Simulation summary

| Crystal | Space group | System | measured | Theory | Remark | Result |
|---|---|---|---|---|---|---|
| Rb2ScTa2O8 | P4/mmm | - | - | PBE | - | density 5.380 g/cm³; mean distance to the nearest neighbour 2.267 Å; lattice constant a 3.839 Å; lattice constant c 14.78 Å; mean distance from the Rb site to its 8 nearest neighbours 3.206 Å |
| Co2NiSi6 | P-3m1 | (11-20) biaxial strain, ε = +2.4% | - | MACE-MPA-0 (machine-learned potential) | - | volume 13.4 Å³/atom |
| ordered Sb2Se1.5Te1.5 | C2/m | - | - | rev-vdW-DF2 | - | lattice constant a 20.21 Å; lattice constant b 4.186 Å; lattice constant c 7.204 Å; density 6.062 g/cm³; mean distance to the nearest neighbour 2.903 Å; β of the conventional cell 95.84 ° |
| WTiAl10 | P312 | - | - | PBE | doubtful | density of states within about 0.4 eV of the Fermi level 0.468 states/eV per atom |
| FeCoNi | I4mm | - | - | PBEsol | - | density of states within about 0.2 eV of the Fermi level 1.133 states/eV per atom; mean Fermi velocity 2.624 10⁵ m/s; spin polarisation near the Fermi level -66.48 %; largest spin moment on one atom 2.496 μB |
| W2RuFe3 | Ama2 | (010) biaxial strain, ε = -0.5% | - | PBEsol | - | net moment 0.37 μB/atom |
| WSeTe | - | sheet, +1.5% uniaxial strain along a shortest lattice vector | - | HSE06@PBE | - | calculated smallest direct gap 1.891 eV |
| AlWCAs | P3m1 | - | - | PET-OMAD-S (machine-learned potential) | - | elastic constant C44 29.29 GPa; Poisson's ratio (Hill average) 0.421; longitudinal speed of sound in a polycrystal 4.817 km/s; transverse speed of sound in a polycrystal 1.777 km/s; elastic Debye temperature 238.0 K |
| LaYO3 | P3m1 | under uniaxial strain of +3% in the [11-20] direction, other dimensions fixed | - | HSE06@PBE | - | calculated band gap 5.81 eV |
| ZnRh2O4 | Fd-3m | - | band gap 2.2 eV (spinel, approximate value) | HSE06 | - | calculated band gap 2.91 eV |
| wurtzite AlAs | P63mc | -1.5% biaxial strain in the (0001) plane | unstrained AlAs (sphalerite, F-43m): refractive index 3.2 (at 540 nm); unstrained AlAs (zinc-blende, F-43m): electronic permittivity 8.2 | PBEsol | - | lowest optical phonon at the zone centre (negative if imaginary) 65.59 cm⁻¹; mean electronic relative permittivity 9.463; long-wavelength refractive index (mean over directions) 3.076 |
| LuSi2NbO8 | I-4m2 | (100) biaxial strain, ε = +1.2% | - | PBE | - | energy relative to the unstrained cell 4.742 meV/atom; mean in-plane stress, positive in tension 5.534 GPa |
| Y2ZnP2Br2 | R3m | - | - | TPSS | doubtful: it includes the strain energy of another functional's geometry | energy of formation -1.18 eV/atom |
| Hf2Ti3CN4 | C2/m | - | - | PBE | - | calculated band gap 0.00 eV |
| ScTaO4 | Cmmm | on the lattice of AlTaO4 | - | PBE | - | lowest optical phonon at the zone centre (negative if imaginary) -133.3 cm⁻¹; mean electronic relative permittivity 5.281; long-wavelength refractive index (mean over directions) 2.298 |
| ordered Sc0.5In0.5N | R-3m | - | - | PBE | without LO-TO splitting | top optical phonon 562 cm-1 |
| K3ClBr2 | P-6m2 | ordered P-6m2 structure with 19% unlike-atom pairs | - | PET-OMAD-S (machine-learned potential) | - | energy of formation -1.85 eV/atom |
| GeCrTe3 | - | sheet, +1.2% biaxial strain in its plane | - | PBE | - | net moment 0.60 μB/atom |
| 4H-C | - | +1.6% [0001] uniaxial strain | unstrained C (phase not stated): band gap 5.3 eV | B3PW91 | - | calculated band gap 6.76 eV |
| CoNiAl4 | R-3m | - | - | PET-OMat-S (machine-learned potential) | - | shear modulus (Hill average) 42.27 GPa; Young's modulus (Hill average) 112.5 GPa; elastic constant C11 167.0 GPa; elastic constant C12 83.12 GPa; elastic constant C13 82.02 GPa; elastic constant C33 167.0 GPa |
| RuNiAl4 | R-3m | (10-10) biaxial strain, ε = +1% | - | PBEsol | - | volume 15.9 Å³/atom |
| HfN | P63/mmc | - | HfN (Fm-3m): shear modulus 141 GPa (isotropic average); HfN (rock salt, Fm-3m): Young's modulus 411 GPa | PBEsol | - | density of states within about 0.2 eV of the Fermi level 0.254 states/eV per atom; shear modulus (Hill average) 174.9 GPa; Young's modulus (Hill average) 436.0 GPa; elastic constant C11 556.1 GPa; elastic constant C12 155.9 GPa; elastic constant C13 142.3 GPa |
| CsCl-type TlI | - | - | TlI (Cmcm): Debye temperature 103 K (polycrystal, calorimetric, specific heat at 1.7-20 K) | LDA | - | elastic Debye temperature 122.7 K |
| PbSbO3 | Fm-3m | - | - | SevenNet-l3i5 (machine-learned potential) | - | highest zone-centre vibration of the computed cell 564.3 cm⁻¹ |
| MoReSe4 | P-6m2 | at p = 1.5 GPa | - | r2SCAN | - | density of states within about 0.2 eV of the Fermi level 0.500 states/eV per atom |
| ordered Ba0.5Sr0.5HfO3 | P4/mmm | - | - | PBEsol | - | volume 14.0 Å³/atom |
| ordered Sn0.5Ge0.25Si0.25 | P-4m2 | - | - | PET-OMat-S (machine-learned potential) | without LO-TO splitting | top optical phonon 322 cm-1 |
| LuScGa6N8 | C2/m | - | - | PET-OMat-S (machine-learned potential) | without LO-TO splitting | top optical phonon 681 cm-1 |
| TaZrS4 | P-6m2 | - | - | PBE+D3(BJ) | - | density of states within about 0.2 eV of the Fermi level 0.441 states/eV per atom |
| ordered Hf0.5Ti0.5Si | P21/m | (001) biaxial strain, ε = -1.6% | - | PBEsol | - | lattice constant a 5.016 Å; lattice constant b 3.626 Å; lattice constant c 6.771 Å; density 7.620 g/cm³; mean distance to the nearest neighbour 2.490 Å; shortest distance from Ti to its first shell of neighbours 2.564 Å |
| ordered Si0.5Ge2.5P4 | Pm | - | - | PET-MAD-S 1.6 (machine-learned potential) | - | lowest optical phonon at the zone centre (negative if imaginary) -128.8 cm⁻¹ |
| TaNb5N6 | Pmm2 | - | - | PET-OMat-S (machine-learned potential) | - | shear modulus (Hill average) 214.2 GPa; Young's modulus (Hill average) 525.7 GPa |